Q: What does rev-vdW-DF2 give for Sc3In2YN6 in P-3m1 (remark: doubtful: it includes the strain energy of another functional's geometry)?
A: The E_f is -1.29 eV/atom.

Task: estimate the HSE06 result for MoW2Co in Ama2, No. 40.
Answer: E_f 0.21 eV/atom

Task: estimate the LDA result for CaSnN2 in I-42d, No. 122.
Answer: E_f -0.73 eV/atom

Task: estimate the PBEsol result for MgCd2ZnTe4 in R3m, No. 160.
Answer: E_f -0.48 eV/atom

Q: What does r2SCAN give for Li2RbPSe3S in Cm, No. 8?
A: The E_f is -1.00 eV/atom.

Task: estimate the r2SCAN result for ZnTiN2 in I-42d.
Answer: E_f -1.09 eV/atom

Task: estimate the OFR2 result for YNbSi in P4/nmm, No. 129 (remark: doubtful: it includes the strain energy of another functional's geometry).
Answer: E_f -0.66 eV/atom

Task: estimate the r2SCAN result for TaW2Mo2 in I4/mmm, No. 139.
Answer: E_f -0.08 eV/atom

Task: estimate the optB86b-vdW result for AgZn2AlSe4 in I-42m, No. 121.
Answer: E_f -0.63 eV/atom

Task: estimate the HSE06 result for LaAuGe2 in R-3m.
Answer: E_f -0.60 eV/atom

Q: What does PBEsol give for KRb3Sr4Bi2As2 in Imm2?
A: The E_f is -0.72 eV/atom.

Task: estimate the r2SCAN+SOC result for V2MoAl in Ama2, No. 40.
Answer: E_f -0.23 eV/atom

Task: estimate the PBEsol result for Ga5N4As in R3m.
Answer: E_f -0.32 eV/atom

Q: What does MACE-MPA-0 (machine-learned potential) give for CuInAlGa3O8 in R3m, No. 160?
A: The E_f is -1.94 eV/atom.

Task: estimate the PBEsol result for Sr2LuPO6 in Fm-3m, No. 225.
Answer: E_f -2.95 eV/atom

Task: estimate the LDA result for Nb3Co2Al3 in P-62m, No. 189 (remark: doubtful: it includes the strain energy of another functional's geometry).
Answer: E_f -0.28 eV/atom

Q: What does r2SCAN give for CsKCaBrI3 in Imm2, No. 44?
A: The E_f is -2.00 eV/atom.

Task: estimate the r2SCAN+rVV10 result for Ba3Sc4O9 in R-3.
Answer: E_f -3.60 eV/atom

Q: What does r2SCAN give for Mg4ZnSn in P4/mmm, No. 123?
A: The E_f is -0.08 eV/atom.

Q: What does r2SCAN give for half-Heusler NbRuSb?
A: The E_f is -0.53 eV/atom.

Q: What does r2SCAN give for Ag2LaInSi in I4mm, No. 107?
A: The E_f is -0.42 eV/atom.

Q: What does HSE06 give for AgCuHgGeS4 in I-4, No. 82?
A: The E_f is -0.36 eV/atom.

Q: What does r2SCAN-L give for AlGa3N2P2 in P3m1, No. 156?
A: The E_f is -0.36 eV/atom.

Task: estimate the PBEsol result for Zn4Te3Se in P-43m, No. 215.
Answer: E_f -0.45 eV/atom

Task: estimate the LDA result for LiTlO2 in P3m1, No. 156 (remark: doubtful: it includes the strain energy of another functional's geometry).
Answer: E_f -1.38 eV/atom

Task: estimate the PET-MAD-S 1.6 (machine-learned potential) result for PbMgSSe in R3m.
Answer: E_f -1.09 eV/atom

Task: estimate the PET-OMat-S+D3(BJ) (machine-learned potential) result for MgZnTh2N4 in Pmm2, No. 25.
Answer: E_f -1.18 eV/atom

Task: estimate the WC result for Sn3SSe2 in C2/c (remark: doubtful: it includes the strain energy of another functional's geometry).
Answer: E_f -0.51 eV/atom

Task: estimate the r2SCAN result for LuNbN2 in P63/mmc.
Answer: E_f -1.75 eV/atom

Experiment gives GaSb (F-43m) a formation enthalpy of -41.8 kJ/mol (298 K).
Task: estimate the HSE06 result for GaSb in P4_2/mnm, No. 136 (remark: doubtful: it includes the strain energy of another functional's geometry).
Answer: E_f -0.17 eV/atom

Experiment gives Fe3Ti2Si (alloy, P63/mmc) a formation enthalpy of -335.4 kJ/mol (isoperibolic calorimetry).
Task: estimate the LDA result for Fe3Ti2Si in P-3m1, No. 164.
Answer: E_f -0.75 eV/atom

Q: What does OFR2 give for AgCd2GaSe4 in I-42m, No. 121?
A: The E_f is -0.57 eV/atom.